{"formula": "ZrSSe", "case": "2D form", "xc": "WC", "computed band gap [eV]": 0.59}
{"formula": "cubic TiCo", "sg": "Pm-3m, #221", "xc": "DFT (PBEsol)", "remark": "doubtful", "magnetic moment [μB/atom]": 0.37}
{"formula": "orthorhombic Zr4Cu4HgGe", "sg": "Cmmm, #65", "case": "(010) in-plane biaxial strain of -0.5%", "xc": "DFT (PBEsol)", "longest distance from Zr to its first shell of neighbours [Å]": 3.258, "strain normal to the (010) plane [%]": 0.457}
{"formula": "tetragonal Hf3NbO8", "sg": "I-42m, #121", "xc": "r2SCAN meta-GGA", "remark": "doubtful", "density of states within about 0.4 eV of the Fermi level [states/eV per atom]": 0.333}
{"formula": "tetragonal Nb3P", "sg": "I-42m, #121", "case": "at 20 GPa", "xc": "DFT (PBEsol)", "volume [Å³/atom]": 14.8}
{"formula": "rhombohedral BAlSb2", "sg": "R3m, #160", "case": "(0001) in-plane biaxial strain of -1%", "xc": "r2SCAN meta-GGA", "volume [Å³/atom]": 23.4}
{"formula": "WMoO6", "sg": "Amm2", "xc": "DFT (PBE)", "remark": "doubtful", "hole mass (harmonic mean over directions) [m_e]": 1.672}
{"formula": "HfGe2", "sg": "Cmcm", "case": "-0.5% biaxial strain in the (001) plane", "measured": "unstrained HfGe2 (Cmcm): volume 18.03 Å³/atom (diffraction)", "xc": "PET-OMAD-S (machine-learned potential)", "volume [Å³/atom]": 17.3}
{"formula": "tetragonal Sr2CoVO6", "sg": "P4/mmm, #123", "xc": "DFT (PBEsol)", "formation energy [eV/atom]": -2.42}
{"formula": "orthorhombic BaBiO2Cl", "sg": "Cmcm, #63", "measured": "a = 5.88, b = 12.945, c = 5.677 Å (single crystal, single-crystal X-ray diffraction, on the paper's own axes)", "xc": "DFT-LDA", "density [g/cm³]": 6.728, "mean distance to the nearest neighbour [Å]": 2.470, "lattice constant a [Å]": 5.782, "lattice constant b [Å]": 12.55, "lattice constant c [Å]": 5.628, "mean distance from the Ba site to its 4 nearest neighbours [Å]": 2.590}
{"formula": "tetragonal Fe5Co3Pd2", "sg": "P4/mmm, #123", "xc": "DFT-LDA", "volume [Å³/atom]": 11.5}
{"formula": "Ba2InNbO6", "sg": "P4/mmm", "xc": "SevenNet-l3i5 (machine-learned potential)", "shear modulus (Hill average) [GPa]": 73.25, "Young's modulus (Hill average) [GPa]": 184.6, "elastic constant C11 [GPa]": 257.0, "elastic constant C12 [GPa]": 80.85, "elastic constant C13 [GPa]": 73.74, "elastic constant C33 [GPa]": 194.8}
{"formula": "orthorhombic tridymite (silicon(IV) oxide)", "sg": "C2221, #20", "case": "(001) in-plane biaxial strain of +0.75%", "measured": "unstrained SiO2 (α-quartz, P3121): band gap 8.9 eV", "xc": "HSE06@PBE", "computed band gap [eV]": 7.39}
{"formula": "monoclinic tellurium", "sg": "C2/m, #12", "measured": "Te (P3121): volume 34.00 Å³/atom (diffraction)", "xc": "MS2", "volume [Å³/atom]": 30.9}
{"formula": "W4S5Se3", "sg": "Pm", "case": "Pm order with 25% unlike pairs", "xc": "GFN1-xTB (tight binding)", "volume [Å³/atom]": 17.7}
{"formula": "tetragonal SnSi2C3", "sg": "I-4m2, #119", "case": "(001) in-plane biaxial strain of +2.4%", "xc": "DFT (PBEsol)", "computed band gap [eV]": 1.27}
{"formula": "tetragonal Ta4VC5", "sg": "I4/mmm, #139", "case": "+1% uniaxial deformation along [100]", "xc": "DFT (PBE)", "density of states within about 0.2 eV of the Fermi level [states/eV per atom]": 0.423, "energy relative to the unstrained cell [meV/atom]": 1.604, "uniaxial stress, positive in tension [GPa]": 4.884}
{"formula": "W2S3Se", "case": "sheet, +4% uniaxial strain along a shortest lattice vector, other dimensions held", "xc": "HSE06 hybrid DFT", "computed smallest direct gap [eV]": 2.005}
{"formula": "rhombohedral Mo2PS2", "sg": "R-3m, #166", "xc": "PBE+D3(BJ)", "formation energy [eV/atom]": -0.55}
{"formula": "rhombohedral ordered Si2.5Ge0.5C2", "sg": "R3m, #160", "case": "at 2.5 GPa", "xc": "DFT (PBEsol)", "remark": "doubtful: the cell's symmetry or starting geometry may have kept it from a lower structure", "volume [Å³/atom]": 12.1}
{"formula": "β-gallium monosulfide", "case": "(0001) in-plane biaxial strain of -1.5%", "xc": "PBE+D3", "lowest optical phonon at the zone centre (negative if imaginary) [cm⁻¹]": 21.63}
{"formula": "tetragonal TaTiRu3Co3", "sg": "P4mm, #99", "xc": "DFT (PBEsol)", "computed band gap [eV]": 0.00}
{"formula": "trigonal Mg3ZrSn2O9", "sg": "P-3m1, #164", "xc": "DFT (PBE)", "electron effective mass [m_e]": 0.31}
{"formula": "In2PtBi2", "sg": "C2/c", "xc": "DFT (PBEsol)", "remark": "doubtful: it includes the strain energy of another functional's geometry", "formation energy [eV/atom]": -0.15}
{"formula": "InGaSe2", "sg": "R3m", "xc": "DFT-LDA", "volume [Å³/atom]": 25.8}
{"formula": "bismuth(III) chloride", "case": "2D form", "xc": "DFT (PBE)", "mean distance to the nearest neighbour [Å]": 2.752, "height between the outermost atoms [Å]": 3.134, "lattice constant a [Å]": 7.120, "mean distance from the Bi site to its 6 nearest neighbours [Å]": 2.752}
{"formula": "monoclinic BiSb3Te6", "sg": "Pm, #6", "case": "-1% uniaxial deformation along [010]", "xc": "PBE+D3(BJ)", "lattice constant a [Å]": 7.476, "lattice constant b [Å]": 4.256, "lattice constant c [Å]": 10.35, "density [g/cm³]": 6.970, "mean distance to the nearest neighbour [Å]": 3.028, "shortest distance from Sb to its first shell of neighbours [Å]": 2.978}
{"formula": "MnZnO2", "sg": "P3m1", "case": "-3% biaxial strain in the (0001) plane", "xc": "DFT (PBEsol)", "magnetic moment [μB/atom]": 1.24}
{"formula": "InGa2P3", "sg": "Imm2", "case": "at 8 GPa", "xc": "GFN1-xTB (tight binding)", "volume [Å³/atom]": 21.4}
{"formula": "MoSeS", "sg": "P-3m1", "case": "-1.6% biaxial strain in the (0001) plane", "xc": "r²SCAN+D3(BJ)", "lattice constant a [Å]": 3.181, "lattice constant c [Å]": 25.51, "density [g/cm³]": 6.149, "mean distance to the nearest neighbour [Å]": 2.453, "shortest distance from S to its first shell of neighbours [Å]": 2.403, "longest distance from S to its first shell of neighbours [Å]": 2.404}
{"formula": "cubic Ca3In", "sg": "Fm-3m, #225", "xc": "PET-OMat-S (machine-learned potential)", "remark": "without LO-TO splitting", "highest zone-center phonon [cm-1]": 178}
{"formula": "monoclinic HfTaNb2N4", "sg": "P2/m, #10", "xc": "DFT (PBEsol)", "volume [Å³/atom]": 10.8}